Computed values

CaMgAsI (space group Pmm2, #25), (001) biaxial strain, ε_∥ = +1.5%, ε_⊥ = 0 by DFT (PBEsol) → mean distance to the nearest neighbour 2.749 Å, shortest distance from I to its first shell of neighbours 3.106 Å, longest distance from I to its first shell of neighbours 3.158 Å
Ba₂SrTi₃O₉ (space group Cmmm, #65), 5 GPa by DFT (PBE) → volume 12.5 Å³/atom
Ga₈P₃As₂Sb₃ (space group Pm, #6), biaxially strained by -1.2% in the (100) plane by DFT (PBE) → energy relative to the unstrained cell 3.134 meV/atom, mean in-plane stress, positive in tension -1.653 GPa
Fe₂PdCu (space group P3m1, #156) by PET-OMat-S (machine-learned potential) (remark: without LO-TO splitting) → highest zone-center phonon frequency 262 cm-1
TiSiO4 (space group P2), +1.2% biaxial strain in the (001) plane by rigid-ion Morse (force field) → energy relative to the unstrained cell 0.555 meV/atom, mean in-plane stress, positive in tension 0.447 GPa
HgZnSTe (space group P3m1, #156) by mBJ → mean electron effective mass 0.10 m_e
IrCo₂ (space group P3̄m1, #164) by SevenNet-l3i5 (machine-learned potential) → bulk modulus 269 GPa
Hf₂TiO₆ (space group I4/mmm, #139) by PET-OMAD-S (machine-learned potential) → volume 10.1 Å³/atom
VTiSi₂ (space group Cmmm, #65) by vdW-DF-cx → volume 13.6 Å³/atom
KIn₂CP (space group P4mm, #99), biaxially strained by -0.75% in the (110) plane by DFT (r2SCAN) → strain normal to the (110) plane 0.236 %
wurtzite CdO (space group P6₃mc, #186) by DFT (PBE) → volume 17.1 Å³/atom; vs lab value: CdO (Fm-3m): volume = 12.95 Å³/atom (diffraction)
double perovskite Cs₂NaYCl₆ by DFT (r2SCAN) → lattice constant a 10.72 Å, density 3.179 g/cm³, mean distance to the nearest neighbour 2.871 Å, shortest distance from Y to its first shell of neighbours 2.626 Å, longest distance from Y to its first shell of neighbours 2.626 Å; vs lab value: a = 10.74 Å (diffraction)
sphalerite (ZnS) by DFT (PBE) → formation energy -0.80 eV/atom; vs lab value: formation enthalpy = -1.051 eV/atom (sphalerite, 298 K)
HfGe₃O₈ (space group Immm, #71), with the lattice vectors of HfTi₃O₈ by hybrid DFT (HSE06) → calculated smallest direct gap 2.579 eV
Ag₃NiAl₄ (space group R3, #146) by r2SCAN+rVV10 (remark: doubtful: it includes the strain energy of another functional's geometry) → formation energy -0.12 eV/atom
AlN, biaxially strained by -0.8% in the (0001) plane by PBEsol+D3(BJ) → energy relative to the unstrained cell 1.974 meV/atom, mean in-plane stress, positive in tension -3.813 GPa
ZnBiF₆ (space group R3̄, #148), +2.4% strain applied along the [0001] axis by DFT (PBE) → density of states within about 0.2 eV of the Fermi level 0.273 states/eV per atom, energy relative to the unstrained cell 1.073 meV/atom, uniaxial stress, positive in tension 0.805 GPa
Al3InP4 (space group P-43m), +1% biaxial strain in the (001) plane, other dimensions held by GW (G₀W₀@PBEsol) → calculated band gap 2.22 eV
Ni, spins antiparallel between neighbouring (001) planes by DFT (PBE) (remark: doubtful: it includes the strain energy of another functional's geometry) → energy relative to the ferromagnetic start 58.34 meV per Ni atom
Ru₂CoPdSi₈ (space group R3m, #160) by PET-OMat-S (machine-learned potential) → lowest optical phonon at the zone centre (negative if imaginary) 58.91 cm⁻¹
SrTiO₃ (space group P4mm, #99), biaxially strained by -0.8% in the (001) plane by DFT (r2SCAN) → energy relative to the unstrained cell 1.594 meV/atom, mean in-plane stress, positive in tension -2.795 GPa
GeSc₂SeTe₃ (space group Imm2, #44), biaxially strained by -2.25% in the (100) plane by DFT (PBEsol) → calculated band gap 0.00 eV
ordered Mg₀.₅Zn₀.₅O (space group P3m1, #156) by DFT (r2SCAN) (remark: doubtful: it includes the strain energy of another functional's geometry) → energy relative to the P-3m1 order -1.162 meV/atom
Cu₂WS₄, sheet, in-plane strain: +4%, biaxial by hybrid DFT (HSE06) → calculated band gap 2.21 eV